DFT results

rhombohedral Ba2PCl (space group R-3m, No. 166)
functional: DFT (PBEsol)
unit-cell parameter a: 4.588 angstrom
cell parameter along the c axis: 22.33 angstrom
ρ_calc: 4.174 g/cm3
nearest-neighbor distance averaged over all atoms: 3.189 angstrom
measured: a = 4.631, c = 22.71 Å (diffraction), density = 4.01 g/cm³ (anti-α-NaFeO2 type)

orthorhombic W2SiC (space group Imm2, No. 44)
functional: DFT (PBEsol)
volume: 12.6 Å³ per atom

Al5P4Sb (space group Imm2), on the lattice of Ga5P4Sb
functional: r2SCAN meta-GGA
remark: without LO-TO splitting
highest Γ-point phonon frequency: 453 1/cm

hexagonal AgCs3Te (space group P63/m, No. 176), -1.5% uniaxial strain along [0001]
functional: WC
lowest zone-centre optic mode frequency (negative when imaginary): 18.73 1/cm